{"compound": "monoclinic NbS7SeW3", "space_group": "Pm", "system": "uniaxial strain ∥ [100]: -1%", "method": "PBE+D3(BJ)", "density of states within about 0.4 eV of the Fermi energy [states/eV per atom]": 0.234, "strain energy [meV per atom]": 1.305, "uniaxial stress (+ tensile, − compressive) [GPa]": -2.188}
{"compound": "orthorhombic NbO4Ta", "space_group": "Cmmm", "method": "DFT (PBEsol)", "a [angstrom]": 6.971, "lattice constant b [angstrom]": 6.978, "lattice parameter c [angstrom]": 2.878, "ρ_calc [g/cm3]": 8.013, "average nearest-neighbour interatomic distance [angstrom]": 2.013}
{"compound": "tetragonal CaPbS2", "space_group": "P4/mmm", "method": "DFT (PBE)", "hole eff. mass (directional harmonic avg.) [m_0]": 0.132, "shear modulus (VRH average) [GPa]": 32.24, "Young's modulus (Voigt–Reuss–Hill average) [GPa]": 80.89, "C11 [GPa]": 97.58, "C12 [GPa]": 46.19}
{"compound": "trigonal Al2O6ScY", "space_group": "P-3m1", "method": "DFT-LDA", "me* [m_0]": 0.44}
{"compound": "tetragonal strontium pernitride", "space_group": "I4/mmm", "method": "DFT-LDA", "lowest zone-centre optic mode frequency (negative when imaginary) [1/cm]": 259.5}
{"compound": "monoclinic elemental selenium", "space_group": "P21/c", "system": "(001)-plane biaxial strain: -1.5%", "method": "MACE-MPA-0+D3(BJ) (machine-learned potential)", "strain energy [meV per atom]": 0.835, "average in-plane normal stress (+ tensile, − compressive) [GPa]": -0.289}
{"compound": "ZnSiN2", "space_group": "P3m1", "system": "+1% biaxial strain in the (11-20) plane", "method": "DFT (PBE)", "lowest zone-centre optic mode frequency (negative when imaginary) [1/cm]": 163.7}
{"compound": "monoclinic nickel thiophosphate", "space_group": "C2/m", "method": "r2SCAN+rVV10", "largest local magnetic moment (spin contribution) [Bohr magnetons]": 1.329, "measured": "ordered moment 1.05 μB (monoclinic layered honeycomb, for Ni, quoted from earlier experiment)"}
{"compound": "WRe7", "space_group": "Pmmm", "method": "PET-OMat-S (machine-learned potential)", "ΔHf [eV/atom]": 0.10}
{"compound": "orthorhombic Ba3O9Ti2Zr", "space_group": "Pmm2", "method": "rigid-ion Morse (force field)", "remark": "doubtful", "cell volume per atom [Å³ per atom]": 13.5}
{"compound": "B1 scandium mononitride", "system": "(001)-plane biaxial strain: -0.75%", "method": "SCAN", "cell volume per atom [Å³ per atom]": 11.2, "measured": "unstrained ScN (Fm-3m): volume 10.94 Å³/atom (diffraction)"}
{"compound": "La2RuCuSb4", "space_group": "P-4m2", "method": "DFT (PBE)", "ΔHf [eV/atom]": -0.63}
{"compound": "trigonal Co2CuHf", "space_group": "P3m1", "system": "lattice parameters set to TiCo2Cu values", "method": "DFT (PBE)", "calculated electronic band gap [eV]": 0.00}
{"compound": "rhombohedral CNZr3", "space_group": "R3c", "system": "(10-10)-plane biaxial strain: +2%", "method": "DFT-LDA", "cell volume per atom [Å³ per atom]": 14.6}
{"compound": "orthorhombic CO6Si2", "space_group": "C222", "method": "SevenNet-l3i5 (machine-learned potential)", "remark": "without LO-TO splitting", "maximum zone-center phonon frequency (no LO-TO splitting) [1/cm]": 1220}
{"compound": "PdIn", "space_group": "Pm-3m", "method": "SevenNet-0 (machine-learned potential)", "polycrystalline P-wave velocity [km/s]": 3.600, "transverse sound velocity vt of the polycrystalline aggregate [km/s]": 1.022, "θD^el [K]": 132.1}
{"compound": "monoclinic Hf5N6Zr", "space_group": "C2/m", "system": "(001)-plane biaxial strain: -3%", "method": "WC", "density of states within about 0.4 eV of the Fermi energy [states/eV per atom]": 0.283}
{"compound": "Ba2Ti2Se3Te3", "space_group": "P-6m2", "method": "DFT (PBEsol)", "cell volume per atom [Å³ per atom]": 28.7}
{"compound": "β′-AgMg", "system": "(001)-plane biaxial strain: +3%", "method": "EAM (force field)", "lowest zone-centre optic mode frequency (negative when imaginary) [1/cm]": 214.9}
{"compound": "tetragonal AlN2Sc", "space_group": "P4/mmm", "system": "(110)-plane biaxial strain: -1.6%", "method": "DFT (PBE)", "strain energy [meV per atom]": 7.588, "average in-plane normal stress (+ tensile, − compressive) [GPa]": -7.548}
{"compound": "cubic Ca2O6SnZr", "space_group": "Fm-3m", "method": "MACE-MPA-0 (machine-learned potential)", "cell volume per atom [Å³ per atom]": 13.9}
{"compound": "tetragonal HfO6WYb", "space_group": "P4mm", "method": "PET-OMat-S (machine-learned potential)", "cell volume per atom [Å³ per atom]": 14.0}
{"compound": "orthorhombic Mg3S5Zn2", "space_group": "Immm", "system": "uniaxial strain ∥ [010]: -1%", "method": "DFT (PBEsol)", "distance from Mg to its farthest first-shell neighbor [angstrom]": 2.603, "avg. transverse strain εT [%]": 0.247}
{"compound": "rhombohedral CoNi2Ru", "space_group": "R3m", "method": "r2SCAN+rVV10", "remark": "doubtful: it includes the strain energy of another functional's geometry", "ΔHf [eV/atom]": 0.21}
{"compound": "orthorhombic Co2MnNi", "space_group": "Pmm2", "method": "RPBE", "remark": "doubtful: it includes the strain energy of another functional's geometry", "ΔHf [eV/atom]": 0.05}
{"compound": "cubic FHfN", "space_group": "F-43m", "system": "uniaxial strain ∥ [111]: -3.6%", "method": "DFT (PBE)", "strain energy [meV per atom]": 5.982, "uniaxial stress (+ tensile, − compressive) [GPa]": -4.813}
{"compound": "trigonal GaIn3SSe3", "space_group": "P3m1", "system": "uniaxial strain ∥ [11-20]: +2.4%", "method": "PBE0@PBE", "calculated electronic band gap [eV]": 1.53}
{"compound": "tetragonal MgO2Zn", "space_group": "P-4m2", "system": "+1.8% shear deformation between [100] and [001]", "method": "DFT (PBEsol)", "calculated electronic band gap [eV]": 1.99, "measured": "MgO2Zn (alloy, P63mc): band gap 4.5 eV (film)"}
{"compound": "monoclinic NiPt3Si4", "space_group": "Pm", "system": "(001)-plane biaxial strain: -1%", "method": "PET-OMAD-S (machine-learned potential)", "cell volume per atom [Å³ per atom]": 14.0}
{"compound": "delta′-Al3Li", "space_group": "Pm-3m", "system": "uniaxial strain ∥ [111]: +0.75%", "method": "DFT (PBEsol)", "density of states within about 0.2 eV of the Fermi energy [states/eV per atom]": 0.316, "avg. Fermi velocity vF [10⁵ m/s]": 11.90, "strain energy [meV per atom]": 0.228, "uniaxial stress (+ tensile, − compressive) [GPa]": 0.718}
{"compound": "orthorhombic MoTa", "space_group": "Cmmm", "method": "WC", "calculated electronic band gap [eV]": 0.00}
{"compound": "tetragonal BiLiO2", "space_group": "I41/amd", "method": "PW91", "remark": "without LO-TO splitting", "maximum zone-center phonon frequency (no LO-TO splitting) [1/cm]": 345}